First-principles data

* V2Ir (I4/mmm): DFT (LDA) C13 200.9 GPa, C33 454.1 GPa, C44 98.44 GPa, isotropic Poisson ratio (VRH) 0.345, aggregate compressional wave velocity V_P 5.725 km s⁻¹, transverse acoustic velocity v_T in polycrystalline form 2.784 km s⁻¹
* VPd3 (P63/mmc): DFT-r2SCAN C13 119.3 GPa, C33 325.4 GPa, C44 44.16 GPa, maximum local spin moment 1.414 Bohr magnetons, isotropic Poisson ratio (VRH) 0.342, aggregate compressional wave velocity V_P 4.935 km s⁻¹ [experimental value: VPd3 (I4/mmm): longitudinal speed of sound = 5.137 km/s (polycrystal, ultrasonic)]
* AuCu2Ag (P4/mmm): DFT-HSE06 C13 115.5 GPa, C33 128.3 GPa, C44 64.00 GPa, isotropic Poisson ratio (VRH) 0.380, aggregate compressional wave velocity V_P 3.669 km s⁻¹, transverse acoustic velocity v_T in polycrystalline form 1.614 km s⁻¹
* CsAg2TlSe2 (P-3m1): GAM C13 11.44 GPa, C33 27.95 GPa, C44 8.84 GPa, isotropic Poisson ratio (VRH) 0.287, aggregate compressional wave velocity V_P 2.535 km s⁻¹, transverse acoustic velocity v_T in polycrystalline form 1.386 km s⁻¹
* Sr2LuIn3O8 (R-3m): DFT-PBEsol C13 88.19 GPa, C33 194.6 GPa, C44 26.53 GPa, isotropic Poisson ratio (VRH) 0.384, aggregate compressional wave velocity V_P 5.078 km s⁻¹, transverse acoustic velocity v_T in polycrystalline form 2.204 km s⁻¹
* Mn4CuC2As (P-6m2): DFT-PBEsol C13 143.8 GPa, C33 274.6 GPa, C44 84.30 GPa, maximum local spin moment 2.049 Bohr magnetons, isotropic Poisson ratio (VRH) 0.306, aggregate compressional wave velocity V_P 6.268 km s⁻¹
* Y2HgAl (P4/mmm): DFT-PBEsol C13 63.28 GPa, C33 91.87 GPa, C44 54.82 GPa, isotropic Poisson ratio (VRH) 0.295, aggregate compressional wave velocity V_P 4.045 km s⁻¹, transverse acoustic velocity v_T in polycrystalline form 2.181 km s⁻¹
* Na2InAlS4 (I-4): DFT-r2SCAN C13 32.51 GPa, C33 29.74 GPa, C44 21.29 GPa, isotropic Poisson ratio (VRH) 0.344, aggregate compressional wave velocity V_P 4.349 km s⁻¹, transverse acoustic velocity v_T in polycrystalline form 2.119 km s⁻¹
* PbSiTeO6 (P-6c2): DFT-PBEsol C13 61.69 GPa, C33 143.1 GPa, C44 35.03 GPa, isotropic Poisson ratio (VRH) 0.313, aggregate compressional wave velocity V_P 5.410 km s⁻¹, transverse acoustic velocity v_T in polycrystalline form 2.825 km s⁻¹
* MnCr3Te4 (P-42m): DFT (LDA) C13 24.10 GPa, C33 25.50 GPa, C44 2.73 GPa, maximum local spin moment 2.827 Bohr magnetons, MAE per atom (> 0 for easy axis) 0.068 meV atom⁻¹, K_MCA (> 0 for an easy axis) 0.468 MJ/m³
* PtCd3 (I4/mmm): DFT-r2SCAN C13 90.90 GPa, C33 143.4 GPa, C44 43.52 GPa, isotropic Poisson ratio (VRH) 0.370
* H4GeNBr3 (R3): rev-vdW-DF2 (remark: doubtful: it relaxed to a cell whose proportions differ from the given one's by over 8%) C13 7.65 GPa, C33 8.36 GPa, C44 8.92 GPa, median optical transition energy E_med 4.383 eV, isotropic Poisson ratio (VRH) 0.252
* lithium niobate-type MgTiO3: DFT-PBEsol C13 97.76 GPa, C33 265.2 GPa, C44 73.32 GPa, isotropic Poisson ratio (VRH) 0.289, aggregate compressional wave velocity V_P 8.487 km s⁻¹, transverse acoustic velocity v_T in polycrystalline form 4.626 km s⁻¹ [experimental value: MgTiO3 (ilmenite structure, R-3): longitudinal speed of sound = 8.38 km/s (polycrystal), transverse speed of sound = 4.49 km/s (polycrystal)]
* Ta2Ir (I4/mmm): DFT-r2SCAN C13 202.5 GPa, C33 398.8 GPa, C44 66.16 GPa, isotropic Poisson ratio (VRH) 0.414, aggregate compressional wave velocity V_P 4.175 km s⁻¹, transverse acoustic velocity v_T in polycrystalline form 1.598 km s⁻¹
* ordered In0.2Al0.8As0.8Sb0.2 (I-4m2), on the lattice of GaAl4As4Sb: DFT-r2SCAN C13 64.34 GPa, C33 113.1 GPa, C44 50.19 GPa, isotropic Poisson ratio (VRH) 0.296, aggregate compressional wave velocity V_P 5.468 km s⁻¹, transverse acoustic velocity v_T in polycrystalline form 2.946 km s⁻¹
* Ti2NbAl (P4/mmm): DFT-PBEsol C13 95.05 GPa, C33 188.3 GPa, C44 68.25 GPa, isotropic Poisson ratio (VRH) 0.314, aggregate compressional wave velocity V_P 6.088 km s⁻¹, transverse acoustic velocity v_T in polycrystalline form 3.171 km s⁻¹
* ZrMn6GaPb5 (P-6m2): DFT-r2SCAN (remark: not the ground state) C13 29.11 GPa, C33 122.4 GPa, C44 29.07 GPa, maximum local spin moment 4.043 Bohr magnetons, isotropic Poisson ratio (VRH) 0.248, aggregate compressional wave velocity V_P 3.356 km s⁻¹
* RhSeBr (P3m1): BEEF-vdW C13 8.34 GPa, C33 16.84 GPa, C44 2.77 GPa, isotropic Poisson ratio (VRH) 0.287
* Mn3Pt12Cu (P4/mmm): DFT-PBEsol C13 205.1 GPa, C33 344.1 GPa, C44 127.2 GPa, maximum local spin moment 3.788 Bohr magnetons, isotropic Poisson ratio (VRH) 0.325, aggregate compressional wave velocity V_P 4.568 km s⁻¹
* Ta2Ge (I4/mmm), on the lattice of Ta2Sn: DFT-r2SCAN C13 60.73 GPa, C33 258.3 GPa, C44 56.73 GPa, isotropic Poisson ratio (VRH) 0.260, aggregate compressional wave velocity V_P 4.052 km s⁻¹, transverse acoustic velocity v_T in polycrystalline form 2.309 km s⁻¹
* CoIr4Zn (P4/mmm): rVV10 C13 166.7 GPa, C33 326.1 GPa, C44 119.8 GPa, maximum local spin moment 1.317 Bohr magnetons, orbital magnetic moment μ_L of the most magnetic species 0.089 Bohr magnetons, isotropic Poisson ratio (VRH) 0.280
* Fe3AlSn2 (P6/mmm): DFT-PBEsol C13 56.84 GPa, C33 253.0 GPa, C44 61.62 GPa, maximum local spin moment 1.719 Bohr magnetons, orbital magnetic moment μ_L of the most magnetic species 0.064 Bohr magnetons, isotropic Poisson ratio (VRH) 0.278
* CsIrS2 (P63/mmc): DFT (LDA) C13 53.29 GPa, C33 107.1 GPa, C44 45.71 GPa, isotropic Poisson ratio (VRH) 0.274, aggregate compressional wave velocity V_P 4.376 km s⁻¹, transverse acoustic velocity v_T in polycrystalline form 2.443 km s⁻¹
* LiNbTe2 (P63/mmc): DFT-r2SCAN C13 31.11 GPa, C33 78.91 GPa, C44 33.86 GPa, isotropic Poisson ratio (VRH) 0.230, aggregate compressional wave velocity V_P 3.969 km s⁻¹, transverse acoustic velocity v_T in polycrystalline form 2.350 km s⁻¹